Simulation summary

compound; space group; case; measured; functional; remark; volume [A^3/atom]
Sr2Bi2O2S3; C2/m; -; -; DFT (r2SCAN); -; 22.9
HfFe6Ge4Si2; P6/mmm; -; -; HSE12s; doubtful: this method may have relaxed the cell to another structure than the given one; 14.8
NiIr2Se4; C2/m; -; -; PET-OMat-S (machine-learned potential); -; 18.7
CaPbSn2O6; Pmm2; P = 3 GPa; -; DFT-PBEsol; -; 13.1
HfTaW6S12Se4; Imm2; -; -; r²SCAN+D3(BJ); -; 19.2
zinc-blende mercury(II) telluride; -; (110)-plane biaxial strain: -1%; unstrained HgTe (F-43m): volume = 33.70 Å³/atom (diffraction); DFT (r2SCAN); -; 35.2
Zr3ScS4; Pm-3m; -; -; SevenNet-l3i5 (machine-learned potential); -; 18.0
FePt3; I4/mmm; (001)-plane biaxial strain: -0.75%; unstrained FePt3 (Pm-3m): volume = 14.42 Å³/atom (diffraction); HSE12s; doubtful; 14.7
NaBiW2O8 (sodium bismuth double tungstate); C2/m; -; -; DFT-PBEsol; -; 13.3
ordered MoReS3.5Se0.5; P3m1; -; -; HSE06+D3(BJ); -; 16.9
ZrGa; Cmcm; -; ZrGa (I41/amd): volume = 19.20 Å³/atom (diffraction); hybrid DFT (HSE06); -; 19.2
Hf3Ge2; P4/mbm; (001)-plane biaxial strain: -1.2%; -; hybrid DFT (HSE06); -; 18.6
Mn3Sn; P63/mmc; -; -; DFT (LDA); -; 12.8
ErP (erbium monophosphide); P63/mmc; -; -; DFT (r2SCAN); -; 22.9
ScTaNi4Ga2; P-6m2; -; -; HISS; -; 13.6
ZrTiIr6; Fm-3m; -0.8% uniaxial strain along [001]; -; TM; -; 14.7